Simulation summary

r2SCAN run on γ-TeO2 finished: atomic volume = 15.8 Å3/atom [experimental value: volume = 15.23 Å³/atom (diffraction)]